Calculated properties

Gd2NiCoO6 [R-3]; r²SCAN+U; average volume per atom 10.8 Å^3/atom
Sc2Zr3S7 [C2/m]; r²SCAN; average volume per atom 20.1 Å^3/atom
CaPb3Te4 [Pm-3m]; r²SCAN; average volume per atom 34.4 Å^3/atom
AlBe2LiS4 [I-4]; r²SCAN; average volume per atom 16.7 Å^3/atom
Os2Y3Ge3 [Cmcm]; GGA-PBE; average volume per atom 20.3 Å^3/atom
antiperovskite InLa3N; r²SCAN; average volume per atom 27.1 Å^3/atom; vs experimental value: volume 26.96 Å³/atom (diffraction)
ZnCd2TeO6 [R3]; r²SCAN; average volume per atom 12.3 Å^3/atom
ZnIn2Se4 (zinc indium selenide) [P21/m]; HSE06+D3; average volume per atom 25.5 Å^3/atom; vs experimental value: ZnIn2Se4 (I-4): volume 26.60 Å³/atom (diffraction)
BeB2Se4 [P42/m]; r²SCAN; average volume per atom 28.3 Å^3/atom
AlSCNCl2 [Pmc21]; r²SCAN+rVV10; average volume per atom 18.9 Å^3/atom
ZrSb2Se5 [C2/m]; HSE06+D3; average volume per atom 26.2 Å^3/atom
LaLiI2 [P63/mmc]; r²SCAN+rVV10; average volume per atom 29.9 Å^3/atom
AlGa2Li [P4/mmm]; GGA-PBEsol; average volume per atom 15.7 Å^3/atom
Bi2O2(TeO3) [Aem2]; r²SCAN+rVV10; average volume per atom 16.3 Å^3/atom; vs experimental value: volume 16.48 Å³/atom (diffraction)
TaSeS [P3m1]; r²SCAN+rVV10; average volume per atom 20.7 Å^3/atom
ordered PaAs0.5P0.5 [R-3m]; r²SCAN; average volume per atom 23.1 Å^3/atom